Calculated properties

Calculations on Ni7AuIn4 (P-6m2) with MACE-MPA-0 (machine-learned potential) yield a lowest optical-branch frequency at the BZ center (negative for an imaginary mode) of -66.17 1/cm.
With DFT (PBE), we obtain for ordered PdGe0.25Si0.75 (Pm) (keeping the Ni4GeSi3 lattice) a N(E) within ~0.2 eV of EF of 0.204 states/eV per atom.
With DFT (r2SCAN), we obtain for MnVO3 (R-3) (pressurized to 1.5 GPa) a magnetic moment of 0.80 Bohr magnetons per atom.
Calculations on SbVBr8 (P2) (-1.5% isotropic strain within the (010) plane) with PBE+D3(BJ) yield a strain energy Es of 1.114 meV/atom and a ⟨σ∥⟩ (tension positive) of -0.383 GPa.
With DFT (PBEsol), we obtain for perovskite-type YRh3B (Pm-3m) ((110) in-plane biaxial strain of +4.5%, no out-of-plane cell relaxation) a N(E) within ~0.2 eV of EF of 0.760 states/eV per atom, a strain energy Es of 73.39 meV/atom and a ⟨σ∥⟩ (tension positive) of 16.45 GPa.
Calculations on Ta3AlC2 (P63/mmc) (+0.75% biaxial strain in the (10-10) plane) with optB88-vdW yield a N(E) within ~0.4 eV of EF of 0.203 states/eV per atom.
Calculations on Cd5SSe2Te2 (R3m) with SevenNet-l3i5 (machine-learned potential) yield an atomic volume of 31.6 Å^3/atom.
Calculations on V4AlC3 MAX phase ((0001) in-plane biaxial strain of +4.5%, no out-of-plane cell relaxation) with LAK yield a N(E) within ~0.4 eV of EF of 0.535 states/eV per atom.
Calculations on ordered Ga0.5Al0.5N (P3m1) with DFT (r2SCAN) (remark: doubtful: it includes the strain energy of another functional's geometry) yield an enthalpy of formation of -1.10 eV per atom.
Calculations on RhCu (Pmma) (uniaxial strain ∥ [010]: -2.4%) with DFT (PBEsol) yield a magnetic moment of 0.31 Bohr magnetons per atom.
With PET-OMat-S (machine-learned potential), we obtain for InSb2Ga3N6 (P31m) a polycrystalline shear modulus in the Voigt-Reuss-Hill approximation of 23.30 GPa, a modulus of elasticity (Hill average) of 64.93 GPa, an elastic stiffness c11 of 217.2 GPa, an elastic stiffness c12 of 66.45 GPa, an elastic stiffness c13 of 46.72 GPa and an elastic stiffness c33 of 171.7 GPa.
With MACE-MPA-0+D3(BJ) (machine-learned potential), we obtain for PtS2 (platinum(IV) sulfide) (P-3m1) (uniaxial strain ∥ [1-100]: +1%) (remark: doubtful: it relaxed to a cell whose proportions differ from the given one's by over 8%; without LO-TO splitting) a highest-frequency Γ mode without LO–TO splitting of 323 1/cm. When PtS2 (P-3m1) is measured, the highest zone-centre phonon is 343 cm⁻¹ (film, Raman).
Calculations on Hf2Rh3Zn3 (P4mm) (+1% isotropic strain within the (001) plane) with PET-OMAD-S (machine-learned potential) yield an atomic volume of 15.4 Å^3/atom.
Calculations on ordered Hf0.5Zr0.5O2 (P-4m2) with DFT (r2SCAN) yield an a-axis length of 3.589 Å, a cell parameter along the c axis of 5.215 Å, a theoretical density of 8.249 g/cc, a ⟨dNN⟩ of 2.067 Å, a min. Zr–1NN distance of 2.070 Å and a d_max from Zr to its first coordination shell of 2.070 Å.
Calculations on ScGaO3 (Pnma) with DFT (PBE) yield an a-axis length of 5.370 Å, a cell parameter along the b axis of 7.628 Å, a cell parameter along the c axis of 5.056 Å, a theoretical density of 5.218 g/cc, a ⟨dNN⟩ of 2.002 Å and a min. Ga–1NN distance of 1.962 Å.
Calculations on cubic perovskite lanthanum scandate (Pm-3m) with DFT (PBE) yield an atomic volume of 13.5 Å^3/atom. Experiment gives LaScO3 (Pnma) a volume of 13.31 Å³/atom (diffraction).
Calculations on Sn3ZnO4 (Pmm2) (Pmm2 chemical order, 45% hetero-pairs) with r2SCAN+D3(BJ)-ATM yield an atomic volume of 17.2 Å^3/atom.
Calculations on ordered In0.5Al0.5Sb (P-4m2) (-2.25% isotropic strain within the (001) plane) with DFT (PBE) yield a calculated Eg (direct) of 0.324 eV.
Calculations on Zn4Te3S (Cm) (+3% uniaxial strain along [010]) with DFT (PBEsol) yield an atomic volume of 25.9 Å^3/atom.
With DFT (r2SCAN), we obtain for Ba3Sn2 (P4_32_12) (uniaxial strain ∥ [001]: -0.5%) (remark: doubtful: the k-points may have missed a band edge, or a crossing of bands) a conduction-band effective mass of 1.19 m₀.
Calculations on ordered Ga0.8In0.2As (R3m) with PBE+D3(BJ) yield an atomic volume of 24.6 Å^3/atom.
Calculations on ScNbO4 (scandium niobate) (P-4m2) with PET-OMat-S (machine-learned potential) yield an atomic volume of 11.0 Å^3/atom.
With DFT (PBEsol), we obtain for fcc cobalt an elastic stiffness c12 of 198.4 GPa, an elastic stiffness c44 of 167.3 GPa, a maximum atom-resolved spin moment of 1.704 μB, an isotropic Poisson ratio (VRH) of 0.292, a polycrystalline longitudinal sound velocity of 6.603 km/s and a shear sound speed (polycrystalline) of 3.580 km/s. Experimentally, Co (Fm-3m) has a C12 of 160 GPa (298 K), a C44 of 92 GPa (298 K) and a Poisson's ratio of 0.337 (β (fcc), 298 K). Experimentally, Co (P63/mmc) has a longitudinal speed of sound of 5.73 km/s (298 K). Experimentally, Co (cubic close-packed (fcc), nanocrystalline, Fm-3m) has an ordered moment of 1.8 μB (film, 21.6 nm, for Co, 300 K, SQUID magnetometry). Experimentally, Co (hcp, P63/mmc) has a transverse speed of sound of 3037 m/s, or 3.037 km/s (polycrystal).
With DFT (PBE), we obtain for Co3PdGeSi3 (R3) (-3.6% uniaxial strain along [0001], other dimensions held) a ⟨dNN⟩ of 2.348 Å, a min. Si–1NN distance of 2.331 Å and a d_max from Si to its first coordination shell of 2.949 Å.